First-principles data

formula & space group & case & functional & remark & result & lab value \\
\hline
LuCd4O(BO3)3 & No. 8 & at the r²SCAN equilibrium geometry & HSE06 with spin-orbit coupling & - & theoretical Eg^dir 3.86 eV & - \\
C16 Zr2Ni & I4/mcm & - & vdW-DF-cx & - & E_form -0.4 eV atom⁻¹ & formation enthalpy = -93.5 kJ/mol (by direct synthesis calorimetry) \\
Bi2Hg3S2Cl8 & No. 12 & - & AM05 & - & average volume per atom 27 Å³/atom & volume = 26.40 Å³/atom (293 K, diffraction) \\
Tl3PS4 & No. 62 & - & B3LYP & it relaxed far from the starting structure & average volume per atom 33 Å³/atom & volume = 26.53 Å³/atom (diffraction) \\